Computed values

Q: What does GGA-PBEsol give for aragonite CaCO3 (Pnma)?
A: The theoretical band gap is 4.1 eV.

Task: estimate the RPBE result for AlH3 (Pnnm, no. 58).
Answer: theoretical band gap 3.3 eV
Experiment gives AlH3 (R-3c) an optical gap of 3.72 eV (powder, UV-vis diffuse reflectance absorption edge).

Q: What does PBE0@PBE give for ordered Mg0.25Cd0.25Zn0.5O (Amm2, no. 38) (+2.25% shear strain between [001] and [010])?
A: The theoretical band gap is 3.0 eV.

Task: estimate the GGA-PBEsol result for Li4Co3OF8 (Cm).
Answer: theoretical band gap 0.2 eV

Q: What does GGA-PBEsol give for Pb2TiSnO6 (P4/mmm, no. 123)?
A: The theoretical band gap is 1.7 eV.

Task: estimate the r²SCAN result for Ga-I (at 8 GPa).
Answer: theoretical band gap 0.0 eV
When Ga (Cmce) at ambient pressure is measured, the band gap is 0 eV (a metal, no gap).

Task: estimate the WC result for B2Al4PAs5 (Cm, no. 8).
Answer: theoretical band gap 0.2 eV

Task: estimate the GGA-PBEsol result for FeSb (P63/mmc, no. 194) (spins alternating (0001) planes).
Answer: theoretical band gap 0.0 eV

Q: What does GGA-PBEsol give for TaSi (P63/mmc) (at 4.5 GPa)?
A: The theoretical band gap is 0.0 eV.

Task: estimate the LDA result for Ge2Ti2Te5 (P-3m1, no. 164) (+3% uniaxial strain along [11-20]).
Answer: theoretical band gap 0.0 eV

Task: estimate the r²SCAN result for a two-dimensional structure of WS2 (+0.75% biaxial strain in its plane).
Answer: theoretical band gap 1.7 eV

Q: What does HSE06 give for a two-dimensional structure of Sb2Se2Te (+3% biaxial strain in its plane)?
A: The theoretical band gap is 0.8 eV.

Task: estimate the HSE06@PBE result for ordered In0.75Ga0.25Se0.5S0.5 (P3m1, no. 156) (-3% biaxial strain in the (0001) plane).
Answer: theoretical band gap 1.8 eV

Q: What does LAK give for CsCu2I3 (Cmcm)?
A: The theoretical band gap is 2.9 eV.

Task: estimate the WC result for Fe2CoPd5 (P4/mmm, no. 123) (+0.75% biaxial strain in the (100) plane).
Answer: theoretical band gap 0.0 eV

Q: What does WC give for Li2Ca (Fd-3m, no. 227)?
A: The theoretical band gap is 0.0 eV.

Q: What does GGA-PBE give for HfMo2N3 (P63/mmc, no. 194) (+3% biaxial strain in the (11-20) plane)?
A: The theoretical band gap is 0.0 eV.

Task: estimate the GGA-PBE result for Mo3CrN4 (P-3m1) (P3m1 order with 12% unlike pairs).
Answer: theoretical band gap 0.0 eV

Q: What does LDA give for CuBiH4 (Cmmm, no. 65) (at 4 GPa)?
A: The theoretical band gap is 0.0 eV.

Q: What does GW (G0W0@PBE) give for SiC (P3m1, no. 156) (+1% uniaxial strain along [0001])?
A: The theoretical band gap is 2.5 eV.
Experiment gives unstrained SiC (α (mainly 6H), P63mc) a band gap of 2.86 eV (298 K).

Q: What does GGA-PBE give for ordered Sc0.8In0.2N (R-3m, no. 166) (+0.8% biaxial strain in the (0001) plane)?
A: The theoretical band gap is 0.5 eV.

Q: What does GGA-PBE give for ZrSiC2 (P3m1)?
A: The theoretical band gap is 0.7 eV.

Q: What does r²SCAN give for tetragonal PbTiO3 (P4mm) (+1.5% uniaxial strain along [100])?
A: The theoretical band gap is 2.3 eV.

Task: estimate the GGA-PBEsol result for CrTaS4 (P-6m2) (at 0.5 GPa).
Answer: theoretical band gap 0.0 eV

Q: What does GW (G0W0@PBE) give for rutile GeO2?
A: The theoretical band gap is 2.7 eV.
As measured, it has a band gap of 4.6 eV (rutile, single crystal, spectroscopic ellipsometry).

Task: estimate the optB88-vdW result for MgGeO2 (P4mm, no. 99).
Answer: theoretical band gap 1.3 eV

Q: What does PBE0@PBE give for a two-dimensional structure of ordered Hf0.5Zr0.5Se2?
A: The theoretical band gap is 1.8 eV.

Q: What does GW (G0W0@PBEsol) give for MgZn2S2Se (P3m1, no. 156) (+1.5% biaxial strain in the (0001) plane)?
A: The theoretical band gap is 2.5 eV.

Q: What does HSE06 give for B1 CaS (+2.4% biaxial strain in the (111) plane, other dimensions held)?
A: The theoretical band gap is 3.5 eV.
In experiments on unstrained CaS (cubic, Fm-3m), the band gap is 4.52 eV (single crystal, indirect, optical absorption).

Task: estimate the PBE0 result for wurtzite BN.
Answer: theoretical band gap 7.3 eV
Experiment gives BN (phase not stated) a band gap of 5.9 eV (298 K).

Task: estimate the GGA-PBE result for ScZnAlC2 (P-4m2, no. 115) (at 6 GPa).
Answer: theoretical band gap 0.6 eV

Q: What does HSE06@PBE give for TlAlF4 (P4/mmm, no. 123)?
A: The theoretical band gap is 5.4 eV.